Simulation summary

Task: estimate the r2SCAN result for Ti (P6/mmm) (-0.5% biaxial strain in the (0001) plane).
Answer: ρ(300 K) 54.2 uOhm cm
When unstrained Ti (P63/mmc) is measured, the resistivity is 39 μΩ cm (polycrystal, 273 K, handbook value).

Q: What does PBEsol give for Zr$_{2}$Si (dizirconium silicide) (No. 140)?
A: The ρ(300 K) is 19.6 uOhm cm.
In the lab, it shows a resistivity of 49.4 μΩ cm (tetragonal).

Q: What does PBEsol give for AlB2-type TaB2 (P6/mmm) (-1% biaxial strain in the (11-20) plane)?
A: The ρ(300 K) is 8.7 uOhm cm.
As measured, unstrained TaB2 (P6/mmm) has a resistivity of 37.4 μΩ cm (293 K).

Task: estimate the PBEsol result for rock-salt tantalum carbide (uniaxial strain ∥ [001]: +2.4%).
Answer: ρ(300 K) 17.3 uOhm cm
Measurements on unstrained TaC (NaCl type, Fm-3m) find a resistivity of 30 μΩ cm.

Task: estimate the PBEsol result for rock-salt LuS (Fm-3m) (+0.75% biaxial strain in the (001) plane).
Answer: ρ(300 K) 21.9 uOhm cm

Q: What does PBEsol give for ZrC (Fm-3m) (on the lattice of TaC)?
A: The ρ(300 K) is 7.5 uOhm cm.
Measurements on unstrained ZrC (cubic (A1), Fm-3m) find a resistivity of 42 μΩ cm.

Q: What does PBEsol give for Pt2Ga3 (P-3m1)?
A: The ρ(300 K) is 15.7 uOhm cm.

Q: What does r2SCAN give for AlB2-type vanadium diboride ([0001], [11$\bar{2}$0] shear strain component = +2.25%)?
A: The ρ(300 K) is 8.2 uOhm cm.
As measured, unstrained VB2 (P6/mmm) has a resistivity of 13 μΩ cm.

Task: estimate the r2SCAN result for body-centered cubic sodium.
Answer: ρ(300 K) 3.0 uOhm cm
Experimentally, Na (Im-3m) has a resistivity of 4.76 μΩ cm (printed as conductivity).

Task: estimate the r2SCAN result for rock-salt hafnium carbide (No. 225).
Answer: ρ(300 K) 13.1 uOhm cm
In experiments on it, the resistivity is 40 μΩ cm (ceramic).

Q: What does PBEsol give for NbW (No. 221)?
A: The ρ(300 K) is 4.0 uOhm cm.

Q: What does r2SCAN give for L10 titanium aluminide ((001) plane strained biaxially by +1.5%)?
A: The ρ(300 K) is 18.1 uOhm cm.
As measured, unstrained TiAl (phase not stated) has a resistivity of 48.5 μΩ cm (fused sample).

Q: What does r2SCAN give for Rb (Im-3m) (+1.6% biaxial strain in the (001) plane, other dimensions held)?
A: The ρ(300 K) is 5.9 uOhm cm.
Experiment gives unstrained Rb (Im-3m) a resistivity of 12.5 μΩ cm (DC).

Q: What does r2SCAN give for AuCu3-type Ga$_{3}$Sc?
A: The ρ(300 K) is 12.8 uOhm cm.

Task: estimate the PBEsol result for RuO$_{2}$ (ruthenium dioxide) (No. 136).
Answer: ρ(300 K) 39.6 uOhm cm
Experiment gives it a resistivity of 50 μΩ cm.

Q: What does r2SCAN give for rock-salt lanthanum monosulfide (at p = 1.5 GPa)?
A: The ρ(300 K) is 16.9 uOhm cm.
In the lab, LaS (NaCl type, Fm-3m) at ambient pressure shows a resistivity of 30 μΩ cm.